Simulation summary

r2SCAN+rVV10 run on Heusler SnRu₂Mn (remark: not the ground state) finished: density of states within about 0.2 eV of the Fermi level = 0.775 states/eV per atom, mean Fermi velocity = 3.107 10⁵ m/s, spin polarisation near the Fermi level = 84.32 %, largest spin moment on one atom = 3.579 μB [experiment: ordered moment = 3.4 μB (for Mn, 15 K, neutron powder diffraction)]
DFT-r2SCAN run on Sn₂Cd₂LaBa (space group P3̄m1) (remark: doubtful: it relaxed to a cell whose proportions differ from the given one's by over 8%) finished: density of states within about 0.2 eV of the Fermi level = 0.435 states/eV per atom, Drude plasma energy (mean over directions) = 2.280 eV, Drude plasma energy (in the basal plane) = 2.729 eV, Drude plasma energy (along c) = 0.838 eV, resistivity times mean free path, ρλ (mean over directions) = 36.58 10⁻¹⁶ Ω m², resistivity times mean free path, ρλ (in the basal plane) = 26.25 10⁻¹⁶ Ω m²
DFT-PBEsol run on Cd₃Ca (space group Pm3̄m) finished: density of states within about 0.2 eV of the Fermi level = 0.547 states/eV per atom, mean Fermi velocity = 8.092 10⁵ m/s, Drude plasma energy (mean over directions) = 7.499 eV, resistivity times mean free path, ρλ (mean over directions) = 8.779 10⁻¹⁶ Ω m²
DFT-HSE06 run on MnV₃Hf₂ (space group R3̄m) finished: density of states within about 0.2 eV of the Fermi level = 0.790 states/eV per atom
vdW-DF run on Ni₂BaP₂ (space group I4/mmm) finished: density of states within about 0.2 eV of the Fermi level = 0.768 states/eV per atom
DFT-r2SCAN run on LaRh2Pt3 (space group Cmmm) finished: density of states within about 0.2 eV of the Fermi level = 0.672 states/eV per atom, Drude plasma energy (mean over directions) = 4.861 eV, resistivity times mean free path, ρλ (mean over directions) = 10.71 10⁻¹⁶ Ω m²
TPSS run on iron (space group Fm3̄m), at 2.5 GPa (remark: doubtful) finished: density of states within about 0.2 eV of the Fermi level = 1.626 states/eV per atom, mean Fermi velocity = 3.744 10⁵ m/s
DFT-HSE06 run on AlCa (space group Cmcm) finished: density of states within about 0.2 eV of the Fermi level = 0.381 states/eV per atom, mean Fermi velocity = 7.398 10⁵ m/s
optB88-vdW run on HfZrW4 (space group F-43m) finished: density of states within about 0.2 eV of the Fermi level = 0.446 states/eV per atom
r2SCAN+rVV10 run on Pd3Zn (space group Pm-3m), +1.5% biaxial strain in the (001) plane, other dimensions held finished: density of states within about 0.2 eV of the Fermi level = 1.030 states/eV per atom, mean Fermi velocity = 3.588 10⁵ m/s
DFT-HSE06 run on NiRuHfSi₂ (space group I4̄m2) finished: density of states within about 0.2 eV of the Fermi level = 0.322 states/eV per atom, shear modulus (Hill average) = 106.9 GPa, Young's modulus (Hill average) = 273.3 GPa, elastic constant C11 = 319.4 GPa, elastic constant C12 = 152.0 GPa, elastic constant C13 = 135.8 GPa
DFT-PBEsol run on RhAuZr (space group I4mm) finished: density of states within about 0.2 eV of the Fermi level = 0.649 states/eV per atom, mean Fermi velocity = 2.961 10⁵ m/s, elastic constant C11 = 193.6 GPa, elastic constant C12 = 208.0 GPa, elastic constant C13 = 134.2 GPa, elastic constant C33 = 263.6 GPa
HSE06+D3(BJ) run on MoHfS₄ (space group R3m) finished: density of states within about 0.2 eV of the Fermi level = 0.146 states/eV per atom
PBEsol+SOC run on Ti3Zn2Si (space group P4/mmm), on the lattice of Ti3Zn2Ga finished: density of states within about 0.2 eV of the Fermi level = 1.008 states/eV per atom
WC run on L10 iron platinum finished: density of states within about 0.2 eV of the Fermi level = 0.678 states/eV per atom, mean Fermi velocity = 4.948 10⁵ m/s, spin polarisation near the Fermi level = -39.73 %, largest spin moment on one atom = 2.943 μB [experiment: ordered moment = 2.8 μB (for Fe, by neutron diffraction, on a bulk sample)]
MS-PBEl run on Sn₂Au₂CuAg₃ (space group Amm2) finished: density of states within about 0.2 eV of the Fermi level = 0.268 states/eV per atom
DFT-PBEsol run on GeP (space group I4mm), on the lattice of SnP finished: density of states within about 0.2 eV of the Fermi level = 0.310 states/eV per atom, mean Fermi velocity = 11.17 10⁵ m/s
rev-vdW-DF2 run on AlZnLa (space group Ima2) finished: density of states within about 0.2 eV of the Fermi level = 0.484 states/eV per atom
DFT-PBEsol run on Mg2AuGa3 (space group Pmm2) (remark: doubtful) finished: density of states within about 0.2 eV of the Fermi level = 0.316 states/eV per atom
DFT-r2SCAN run on AgTaWMo (space group Pmmm) finished: density of states within about 0.2 eV of the Fermi level = 0.744 states/eV per atom, mean Fermi velocity = 4.193 10⁵ m/s, Drude plasma energy (mean over directions) = 4.977 eV, resistivity times mean free path, ρλ (mean over directions) = 9.518 10⁻¹⁶ Ω m²
DFT-PBEsol run on AgInGa (space group Ima2) finished: density of states within about 0.2 eV of the Fermi level = 0.385 states/eV per atom, shear modulus (Hill average) = 22.04 GPa, Young's modulus (Hill average) = 60.03 GPa, Drude plasma energy (mean over directions) = 7.618 eV, resistivity times mean free path, ρλ (mean over directions) = 9.648 10⁻¹⁶ Ω m², Poisson's ratio (Hill average) = 0.362
DFT-PBEsol run on CaMn2P2 (space group P-3m1), +0.75% uniaxial strain along [0001] finished: density of states within about 0.2 eV of the Fermi level = 0.661 states/eV per atom, spin polarisation near the Fermi level = 14.63 %, largest spin moment on one atom = 1.668 μB, energy relative to the unstrained cell = 0.432 meV/atom, uniaxial stress, positive in tension = 1.204 GPa [experiment: CaMn2P2 (P-3m1): ordered moment = 4.2 μB (for Mn, give or take 0.5, at a low temperature, by neutron diffraction, on a single crystal)]
AM05 run on Al₃Rh₂Mn (space group P4/mmm), on the lattice of MnCo2Al3 finished: density of states within about 0.2 eV of the Fermi level = 0.468 states/eV per atom, spin polarisation near the Fermi level = -65.78 %, largest spin moment on one atom = 1.474 μB
BEEF-vdW run on W₄Nb₂TaTi (space group C2/m) finished: density of states within about 0.2 eV of the Fermi level = 1.034 states/eV per atom